Calculated properties

| Crystal | Space group | Case | experiment | Functional | Remark | Highest Γ-point phonon frequency [cm^-1] |
|---|---|---|---|---|---|---|
| HfTiN | Pmn21 | - | - | r²SCAN | without LO-TO splitting | 585 |
| 3C-CSi | - | - | highest zone-centre phonon 797.5 cm⁻¹ (3C (zinc blende), 292 K, FTIR reflectance) | AM05 | without LO-TO splitting | 789 |
| Al2As3B | I-4m2, no. 119 | - | - | PBEsol | without LO-TO splitting | 582 |
| hexagonal B2Mg | - | - | - | PBEsol | doubtful; without LO-TO splitting | 692 |
| C2PtRb2 | P-3m1, no. 164 | lattice parameters set to Cs2PtC2 values | unstrained C2PtRb2 (P-3m1): highest zone-centre phonon 1833 cm⁻¹ (powder, Raman) | WC | without LO-TO splitting | 1767 |
| delafossite CuInO2 | R-3m | - | highest zone-centre phonon 678 cm⁻¹ (3-layer polytype, powder, Raman) | LDA | without LO-TO splitting | 686 |
| CsCl-type AlRu | - | (001) in-plane biaxial strain of +2.4% | - | SevenNet-0 (machine-learned potential) | without LO-TO splitting | 169 |
| SnSr | Cmcm, no. 63 | - | - | PET-OMAD-S (machine-learned potential) | without LO-TO splitting | 151 |